Q: What does revPBE give for Ga7AlP8 in P3m1 (-1% isotropic strain within the (0001) plane)?
A: The m_e* is 0.33 m0.

Q: What does DFT-r2SCAN give for MgAl2CGe in P3m1 (pressure: 4.5 GPa)?
A: The volume change is -4.507 %.

Q: What does GFN1-xTB (tight binding) give for AgCu5I6 in Pm (uniaxially strained by +0.75% along [010])?
A: The harmonic mean of the directional hole effective masses is 0.837 m0, the E_strained − E_unstrained is 0.240 meV per atom and the tension-positive uniaxial stress is 0.339 GPa.

Q: What does PW91 give for a sheet of ZnSnBr6?
A: The E_vac − E_CBM is 5.2 eV.

Task: estimate the MACE-MPA-0 (machine-learned potential) result for Ta6NbC7 in R-3m (at 3 GPa).
Answer: V/N 11 Å^3/atom

Task: estimate the DFT (LDA) result for PbSnSe3 in R3m.
Answer: frequency of the lowest Γ-point optical mode (negative values denote imaginary frequencies) 39.82 cm-1

Task: estimate the DFT-PBEsol result for Ba2TiNbS6 in P-3m1 (uniaxially strained by -0.8% along [1-100]).
Answer: cell parameter a 6.704 Å, length of lattice vector c 5.689 Å, ρ 4.533 g/cm3, mean distance to the closest neighbouring atom 2.615 Å, min. Ba–1NN distance 3.350 Å and first-shell Ba bond distance (max.) 3.434 Å

Task: estimate the PBE+U result for rutile-type nickel difluoride (+1.6% isotropic strain within the (001) plane).
Answer: magnetic moment per atom 0.0 Bohr magnetons per atom

Experimentally, unstrained Ni0.5Pt0.5 (alloy, Fm-3m) has an ordered moment of 0.28 μB (for Ni, magnetic diffuse neutron scattering).
Q: What does revPBE give for NiPt in P4/mmm (at the lattice parameters of NiFe)?
A: The electronic DOS in a window of about ±0.2 eV centered on the Fermi energy is 1.477 states/eV per atom, the average Fermi velocity is 3.632 10⁵ m/s and the maximum site-projected spin moment is 0.000 μ_B.

Task: estimate the r²SCAN+rVV10 result for Ti5CoSb2 in I4/mcm (-3% isotropic strain within the (100) plane).
Answer: electronic DOS in a window of about ±0.4 eV centered on the Fermi energy 1.106 states/eV per atom

Task: estimate the DFT-PBE result for Cs2Se5 in P212121.
Answer: formation energy per atom -0.6 eV atom⁻¹

Task: estimate the DFT (LDA) result for SnGe in P63mc (+1.2% isotropic strain within the (11-20) plane).
Answer: V/N 29 Å^3/atom

Q: What does TPSS give for MoIrCoNi in Pmmm?
A: The electronic DOS in a window of about ±0.2 eV centered on the Fermi energy is 1.096 states/eV per atom and the average Fermi velocity is 2.378 10⁵ m/s.

Task: estimate the DFT-PBE result for SnSi4C5 in Imm2.
Answer: theoretical bandgap energy 0.9 eV

Task: estimate the DFT-PBEsol result for MgCd4Se2Te3 in I-4m2.
Answer: cell parameter a 4.486 Å, length of lattice vector c 31.03 Å, ρ 5.397 g/cm3, mean distance to the closest neighbouring atom 2.710 Å, min. Mg–1NN distance 2.594 Å and first-shell Mg bond distance (max.) 2.594 Å

Q: What does DFT-PBEsol give for Tl2Ga2SeTe3 in Fmm2?
A: The ρ is 7.381 g/cm3, the mean distance to the closest neighbouring atom is 2.749 Å, the cell parameter a is 6.660 Å, the b is 11.61 Å, the length of lattice vector c is 11.76 Å and the mean distance between the thallium site and the 10 closest atoms is 3.455 Å.

Q: What does DFT-HSE06 give for H2ZrMoO6 in R-3?
A: The theoretical bandgap energy is 2.6 eV.

Q: What does SevenNet-l3i5 (machine-learned potential) give for Cd2SeTe in R3m (+1% isotropic strain within the (0001) plane)?
A: The V/N is 34 Å^3/atom.

Task: estimate the DFT-PBE result for Mn2Fe3Pt4Ni3 in Amm2 (uniaxially strained by -3% along [001]).
Answer: magnetic moment per atom 1.6 Bohr magnetons per atom

In experiments on unstrained ZnS (β, F-43m), the band gap is 3.6 eV (0 K).
Task: estimate the DFT-PBEsol result for zinc-blende ZnS in F-43m (-1% biaxial strain in the (001) plane).
Answer: theoretical bandgap energy 2.1 eV

Task: estimate the DFT (LDA) result for TaNbN2 in P2/m (pressure: 12 GPa).
Answer: cell parameter a 5.295 Å, b 3.051 Å, length of lattice vector c 7.463 Å, ρ 12.47 g/cm3, mean distance to the closest neighbouring atom 2.134 Å and min. Nb–1NN distance 2.156 Å

Q: What does DFT-PBE give for In2GaAl4As7 in Imm2?
A: The harmonic mean of the directional hole effective masses is 0.298 m0.

Task: estimate the PBE+D3(BJ) result for InGaSSe in P-3m1.
Answer: V/N 25 Å^3/atom

Q: What does PBE+U give for HfZrO4 in I-4m2?
A: The V/N is 14 Å^3/atom.